In2SeBr4 (I4/mmm) | rev-vdW-DF2 | bulk modulus B 15 GPa
Y2AlSi2 (Immm), -0.5% (001) biaxial strain | GGA-PBEsol | near-Fermi-level density of states (DOS, window half-width ≈ 0.2 eV) 0.478 states/eV per atom | strain energy 0.588 meV/atom | half-trace of the in-plane stress tensor (compression negative) -0.933 GPa
B3As2Sb (P3m1) | SCAN+rVV10 | calculated smallest valence-to-conduction band gap at the same k-point 1.737 eV
CaMg2Te3 (Cmcm) | HSE06 hybrid DFT | calculated energy gap 2.2 eV
Pt2AuIn (P4/mmm) | DFT-LDA | near-Fermi-level density of states (DOS, window half-width ≈ 0.2 eV) 0.176 states/eV per atom | mean magnitude of the group velocity on the Fermi surface 5.180 10⁵ m/s
Cd3SnS2Se2 (Cmmm), lattice parameters set to Pb3SnS2Se2 values | GGA-PBEsol | lowest optical-branch frequency at the BZ center (negative for an imaginary mode) -111.6 cm⁻¹
WB (tungsten monoboride) (P21/m) | HSE06 hybrid DFT | calculated energy gap 0.0 eV; vs lab value: WB (Cmcm): band gap 0 eV (a metal, no gap)
YPdGe2 (R-3m) | r2SCAN meta-GGA | ΔHf -0.8 eV atom⁻¹